We ran mBJ on trigonal Bi2 O6 Sr1 (P-31m) and found that its absorption edge at α = 10 μm⁻¹ is 3.467 eV, its optical reflectivity at a wavelength of 589 nm is 11.06 %, its refractive index at 589 nm is 1.996, its 589 nm extinction coefficient is 0.000, its refractive index at 193 nm is 1.958 and its 193 nm extinction coefficient is 0.632.
We ran PBEsol on monoclinic Cd2 S1 Se5 Zn4 (Cm) and found that its volume per atom is 24 Å^3/atom.
We ran OFR2 on tetragonal B2 C2 Y1 (I4/mcm) and found that its theoretical energy band gap is 0.0 eV. Experiment gives B2 C2 Y1 (P4/mbm) a band gap of 0 eV (a metal, no gap).
When orthorhombic Al2 Ge1 O5 (Pnnm) is calculated with r2SCAN, the density is 3.797 g cm⁻³, the mean distance to the closest neighbouring atom is 1.781 Å, the cell length a is 7.926 Å, the cell length b is 8.045 Å, the lattice parameter c is 5.668 Å and the mean nearest-neighbour (NN) distance of aluminum for a coordination number of 5 is 1.878 Å.
We ran r2SCAN+rVV10 on As replacing S in orthorhombic Rb3 S2 Se2 Ta1 (Fmm2) (25% As) and found that its net spin magnetisation per cell is 1 Bohr magnetons and its maximum local spin moment is 0.375 Bohr magnetons.
We ran HSE06 on I replacing S (site 2 of 2) in monoclinic Cd1 K2 S4 Sn1 (C2) (25% I) and found that its cell length a is 9.467 Å, its cell length b is 9.325 Å, its lattice parameter c is 7.229 Å, its average bond length at the dopant site (2 nearest neighbors) is 3.221 Å and its atomic volume change ΔΩ/Ω_0 is 10.66 %.
When tetragonal HfGeO4 (hafnium germanate) (I41/amd) is calculated with MACE-MPA-0+D3(BJ) (machine-learned potential), the volume per atom is 12 Å^3/atom. Experimentally, HfGeO4 (I41/a) has a volume of 10.34 Å³/atom (diffraction).
When tetragonal Al2 Mn1 Ni1 (P4/mmm) is calculated with rVV10, the volume per atom is 13 Å^3/atom.
We ran PET-MAD-S 1.6 (machine-learned potential) on AgCl (R3m) and found that its volume per atom is 27 Å^3/atom. Experiment gives AgCl (Fm-3m) a volume of 21.33 Å³/atom (diffraction).
We ran revTPSS on Sr2AcYO4I2 (Amm2) (remark: doubtful) and found that its hole effective mass (harmonic mean over directions) is 1.804 m_0.
When monoclinic As3 Ge2 Hg2 P1 (C2) is calculated with PBEsol, the ΔE_f is 0.0 eV/atom.
When the neutral Co self-interstitial in rhombohedral Co1 O3 Pd1 (R-3) (40-atom cell) is calculated with PBEsol, the near-Fermi-level density of states (DOS, window half-width ≈ 0.4 eV) is 0.747 states/eV per atom.
When SnGe (Pmma) is calculated with PBEsol, the ΔE_f is 0.1 eV/atom.
We ran PBEsol on a (110)-oriented slab of Ru1 Ta1 Zr1 (about 11 Å thick, with Co for the outermost Ru) and found that its theoretical energy band gap is 0.0 eV.
We ran PBEsol on tetragonal Ni1 Pt1 Ti1 Zn1 (I-4m2) and found that its K_0 is 198 GPa.
When monoclinic Na20 O1 Pd10 S19 (Cm) is calculated with HSE12, the theoretical largest gap near E_F is 2.468 eV and the theoretical energy gap between occupied and unoccupied states is 2.468 eV.
We ran MS0 on Sb replacing P in tetragonal Cu2 P1 S4 (I-42m) (1 in 8) and found that its near-Fermi-level density of states (DOS, window half-width ≈ 0.4 eV) is 0.712 states/eV per atom.
When orthorhombic Nb1 S8 Ta1 V1 W1 (Pmm2) is calculated with r2SCAN+D3(BJ)-ATM (remark: doubtful), the total magnetic moment per atom is 0.2 μB/atom.
When a neutral Pd interstitial in Ti2PdN (P63/mmc) (32-atom cell) is calculated with LDA, the near-Fermi-level density of states (DOS, window half-width ≈ 0.4 eV) is 0.746 states/eV per atom.
We ran AM05 on orthorhombic Cl1 K1 O1 Rb2 (Cmcm) and found that its hole effective mass (harmonic mean over directions) is 3.889 m_0.
We ran r2SCAN+rVV10 on the (001) surface plane of monoclinic Hf3N4 (hafnium(IV) nitride) (C2/m) (10.8 Å film) and found that its specific surface energy is 1.7 J m⁻².
When O replacing N in antiferroelectric sodium cyanide (1 in 16) is calculated with SevenNet-0 (machine-learned potential), the substitutional energy is -0.6 eV.
When the (11-20) surface plane of rhombohedral Hf1 P2 Sr1 (R3m) (9.6 Å film) is calculated with PET-MAD-S 1.6 (machine-learned potential), the specific surface energy is 1.1 J m⁻².
We ran r2SCAN on the (10-10) surface plane of rhombohedral Ir1 Ni1 (R-3m) (5.3 Å film) and found that its WF is 4.9 eV.